GFN1-xTB (tight binding) run on rhombohedral tungsten disulphide (remark: doubtful: it relaxed to a cell whose proportions differ from the given one's by over 8%) finished: volume = 16.9 Å³/atom; vs experiment: volume = 17.74 Å³/atom (diffraction)
HSE06+D3 run on cadmium(II) bromide in P6_3mc, freestanding sheet, 4 layers finished: mean electron effective mass = 0.29 m_e
hybrid DFT (HSE06) run on BaVSnF6 in P1, neutral Ba interstitial, 27-atom cell finished: calculated widest gap near the Fermi level = 1.424 eV, calculated gap between filled and empty levels = 0.101 eV, net spin moment of the cell = 7 μB, largest spin moment on one atom = 2.265 μB
HSEsol run on Ni2SeTe2 in P-1, (0 0 1) facet, 5.0 Å film finished: density of states within about 0.2 eV of the Fermi level = 0.570 states/eV per atom
DFT (PBEsol) run on AsBe2PSr in I4mm, (1 0 0) facet, 3.7 Å film (remark: doubtful: the cells may differ in a second way, such as a distortion that only some of them made, so their differences needn't come from the stated change) finished: ionization energy = 4.50 eV
DFT (PBEsol) run on TaV2W3 in P4/mmm, (101) surface, 11.8 Å film finished: surface energy = 3.39 J/m2
PBEsol+SOC run on CsInVCl6 in P312 (remark: not the ground state) finished: largest spin moment on one atom = 2.521 μB, largest orbital moment on one atom, in size = 0.038 μB
hybrid DFT (HSE06) run on triclinic CaGe2O5, C substitutional on O (site 4 of 5), 10% C finished: lattice constant a = 5.351 Å, lattice constant b = 5.701 Å, lattice constant c = 7.013 Å, mean distance from the doped site to its 2 nearest neighbours = 1.918 Å, change in volume per atom = 2.459 %
DFT-LDA run on Sr2Au4ZnGe3 in P-4m2, neutral Ge interstitial, 30-atom cell finished: density of states within about 0.4 eV of the Fermi level = 0.357 states/eV per atom
SevenNet-0+D3(BJ) (machine-learned potential) run on rubidium lithium rhodium fluoride (RbLiRhF6) in P312 finished: elastic constant C44 = 13.99 GPa, Poisson's ratio (Hill average) = 0.332, longitudinal speed of sound in a polycrystal = 3.518 km/s, transverse speed of sound in a polycrystal = 1.766 km/s, elastic Debye temperature = 232.8 K
DFT-LDA run on AsAuO4 in I-4, (1 0 0) facet, 9.0 Å film finished: ionization energy = 8.07 eV
HSE06+D3(BJ) run on niobium vanadium sulfide (NbVS5) in P2_1/m finished: density of states within about 0.4 eV of the Fermi level = 0.167 states/eV per atom
DFT (r2SCAN) run on LaScO2Se in Cmcm finished: formation energy = -3.31 eV/atom
DFT (PBEsol) run on FeIr4Zn in P4/mmm (remark: not the ground state) finished: bulk modulus = 264 GPa
DFT (PBEsol) run on intermetallic CrIr2 in P-62m, (10-10) facet, 18.5 Å film finished: work function = 5.07 eV
r²SCAN+SOC run on intermetallic Ca2Pt2GaSn3 in Cm finished: density of states within about 0.4 eV of the Fermi level = 0.313 states/eV per atom